Computed values

Zr₂Ti₂SnSb (I4mm) | r2SCAN+SOC | theoretical band gap: 0.00 eV
Nb₂Mo₃ (R3̄m), at 4 GPa | r2SCAN+D3(BJ) | theoretical band gap: 0.00 eV
Cs2InGaSe4 (C2) | HSE06 | theoretical band gap: 3.24 eV
Ca₂SeH₂ (I4/mmm), constrained to the Sr₂SeH₂ lattice | GGA-PBEsol | theoretical band gap: 1.73 eV
MgCdZn₃S₅ (R3m), +2% (0001) biaxial strain | Hartree-Fock | theoretical band gap: 9.45 eV
AuCuF₆ (R3̄), under +1.5% shear between [0001] and [112̄0] | HISS | theoretical band gap: 0.83 eV
Hf₃NbPd₈ (Immm) | r²SCAN | theoretical band gap: 0.00 eV
Ba₂AgO₂I (R3̄m) | PBEsol+U | theoretical band gap: 2.68 eV
Na₂Bi₂O₂SSe (P4mm), +0.75% uniaxial deformation along [001] | r2SCAN+D4 | theoretical band gap: 1.31 eV
SnBr2 (C2/m), on the lattice of SnCl2 | HSE06 | theoretical band gap: 1.88 eV; vs experimental value: unstrained SnBr2 (Pnma): band gap = 3.4 eV (powder, 300 K, diffuse reflectance)
Ti2As3S (P4mm) | WC | theoretical band gap: 0.00 eV
Be2SnGeP4 (I-4), -1% biaxial strain in the (001) plane | DD-RSH-CAM | theoretical band gap: 1.60 eV
TaMo₂C (P6₃/mmc) | HSE06 | theoretical band gap: 0.00 eV
Cs2AcLaTeS3 (Pm), on the lattice of Cs2AcLaSeS3 | mBJ | theoretical band gap: 2.73 eV
Mg₄La₂Zn₃Hg (Amm2) | r²SCAN | theoretical band gap: 0.00 eV
AgPtSb (F-43m), on the lattice of CuPtSb | HSE06 | theoretical band gap: 0.00 eV
In₅P₂As₂Sb (I4̄m2) | rSCAN (remark: doubtful: the gap is so narrow that the bands may be crossed or inverted) | theoretical band gap: 0.13 eV
Ti3WAu2 (P4/mmm) | TM | theoretical band gap: 0.00 eV
B2 IrAl, (110) in-plane biaxial strain of +2.25%, no out-of-plane cell relaxation | M06-SX | theoretical band gap: 0.00 eV
Cu₃AsS₄ (P4̄3m), +3% (111) biaxial strain | HSE06 (remark: doubtful) | theoretical band gap: 0.34 eV; vs experimental value: unstrained Cu3AsS4 (phase not stated): band gap = 1.24 eV (298 K)
InAl₃P₃As (R3m) | SCAN0 | theoretical band gap: 2.78 eV
CuInSe2 (P-4m2), -1.5% biaxial strain in the (001) plane | HSE06 | theoretical band gap: 0.74 eV; vs experimental value: unstrained CuInSe2 (chalcopyrite, I-42d): band gap = 1.01 eV (300 K)
RbNbSe₃ (Cmc2₁), -1% (001) biaxial strain | r2SCANh | theoretical band gap: 0.50 eV
Mg₄VSbAs₆ (Cm), constrained to the Mg₄VPAs₆ lattice | HSE06 | theoretical band gap: 0.57 eV